First-principles data

According to r²SCAN+SOC, In₃AsS₂Se₄ (#8) (remark: doubtful) has a directionally averaged hole effective mass (harmonic mean) of 0.463 mₑ.
Experimentally, unstrained PbTe (Fm-3m) has a volume of 33.36 Å³/atom (120 K, diffraction). At the HSE06 level, rock-salt lead telluride (+1.2% strain applied along the [111] axis) shows a volume per atom of 35 Å³/atom.
According to GGA-PBEsol, zinc silicon nitride (#122) has a Debye temperature from elastic constants of 752.9 K.
According to PET-MAD-S 1.6 (machine-learned potential), Cs₆Te₂SeS (#143) (remark: without LO-TO splitting) has a maximum zone-center phonon frequency (no LO-TO splitting) of 378 cm-1.